Zn2HgSnS4 in Pmm2, no. 25 by DFT-HSE06 -> mean atomic volume 19.5 Å^3/atom
TiO2 in Pna21, -1% uniaxial strain along [010] by PET-OMAD-S (machine-learned potential) -> mean atomic volume 24.1 Å^3/atom [experiment: unstrained TiO2 (P42/mnm): volume 10.39 Å³/atom (diffraction)]